Computed values

HfW3O8 (P1, triclinic) was studied in PBE, where its formation energy equals -2.0 eV/atom. Within LDA, NbSSe (P63mc) (remark: doubtful: it includes the strain energy of another functional's geometry) is found to have a formation energy of -1.1 eV/atom. Within PET-OMAD-S (machine-learned potential), Ti2NCl (P-6m2, hexagonal) is found to have a formation energy of -1.3 eV/atom. Within PBEsol, chalcopyrite AgGaTe2 is found to have a formation energy of -0.2 eV/atom. As measured, it has a formation enthalpy of -119.6 kJ/mol (298 K, EMF). FeCo2Ni5 (Pm, monoclinic) was studied in PBE (remark: doubtful: it includes the strain energy of another functional's geometry), where its formation energy equals 0.0 eV/atom. Within r²SCAN, thenardite (Na2SO4) is found to have a formation energy of -2.0 eV/atom. Experiment gives Na2SO4 (Fddd) a formation enthalpy of -1384.5 kJ/mol (298 K). Within PBEsol, Ta2NbC3 (Immm, orthorhombic) is found to have a formation energy of -0.7 eV/atom. Within SevenNet-0 (machine-learned potential), Pb4SnS2Se3 (R-3m, rhombohedral) is found to have a formation energy of -0.5 eV/atom. Within MS2, MgGeSi2O6 (R3) (remark: doubtful: it includes the strain energy of another functional's geometry) is found to have a formation energy of -2.3 eV/atom. Within PET-MAD-S 1.6 (machine-learned potential), Cs2SnPbCl3Br3 (Pm) is found to have a formation energy of -1.6 eV/atom. Ca2SnGe (Amm2, orthorhombic) was studied in SevenNet-0 (machine-learned potential), where its formation energy equals -0.7 eV/atom. KAlTe2 (I4/mcm, tetragonal) was studied in PBE+D3(BJ), where its formation energy equals -0.8 eV/atom. Within PBE+D3(BJ), a 2D form of WMo2Se6 (Cm, monoclinic) (1 ML) is found to have a formation energy of -0.5 eV/atom. Tl2SeS (Ima2, orthorhombic) was studied in optB86b-vdW (remark: doubtful: it includes the strain energy of another functional's geometry), where its formation energy equals -0.3 eV/atom. A 2D form of Sb2Te2Se was studied in PBEsol, where its formation energy equals -0.1 eV/atom. Within LDA, WGeSi (I4mm, tetragonal) (remark: doubtful: it includes the strain energy of another functional's geometry) is found to have a formation energy of -0.2 eV/atom. Within r²SCAN, PtGeSb2Te5 (P3m1) (remark: doubtful: it includes the strain energy of another functional's geometry) is found to have a formation energy of -0.1 eV/atom. CdZn2S2Se (P3m1, trigonal) was studied in PBEsol, where its formation energy equals -0.7 eV/atom. rosiaite-type SrSb2O6 was studied in PBEsol, where its formation energy equals -1.9 eV/atom. Within PBE, Li9Si4 (P63/mmc, hexagonal) is found to have a formation energy of -0.3 eV/atom. Hf2ZrN4 (Fd-3m) was studied in PET-MAD-S 1.6 (machine-learned potential), where its formation energy equals -1.9 eV/atom. Within r²SCAN, Ti3Nb2CN4 (Cm, monoclinic) is found to have a formation energy of -1.5 eV/atom. LuInGaAlO6 (Cm, monoclinic) was studied in SevenNet-0 (machine-learned potential), where its formation energy equals -2.4 eV/atom. PdTeSe (P3m1, trigonal) was studied in r²SCAN+rVV10 (remark: doubtful: it includes the strain energy of another functional's geometry), where its formation energy equals -0.3 eV/atom. Within PW91, Sc3InGa2Al2O12 (R3, rhombohedral) (remark: doubtful: it includes the strain energy of another functional's geometry) is found to have a formation energy of -2.8 eV/atom. Within PBEsol, In3GaAlP5 (R3m, rhombohedral) is found to have a formation energy of -0.3 eV/atom. Cd2Hg3ZnTe6 (Cm, monoclinic) was studied in r²SCAN (remark: doubtful: it includes the strain energy of another functional's geometry), where its formation energy equals -0.4 eV/atom. Within LDA, Hf3Ti3O (Cm) (remark: doubtful: it includes the strain energy of another functional's geometry) is found to have a formation energy of -0.9 eV/atom. Ge5SiN8 (I-4) was studied in SevenNet-0 (machine-learned potential), where its formation energy equals -0.2 eV/atom. Within r²SCAN, 1T-TaS2 (remark: doubtful: it includes the strain energy of another functional's geometry) is found to have a formation energy of -1.2 eV/atom. In experiments on TaS2 (P63/mmc), the formation enthalpy is -354 kJ/mol (powder, Kubaschewski's thermochemical tables). PdNi5 (P2/m, monoclinic) was studied in MACE-MPA-0 (machine-learned potential), where its formation energy equals 0.0 eV/atom. Within PBEsol, TiTaAl6 (C2/m, monoclinic) is found to have a formation energy of -0.4 eV/atom.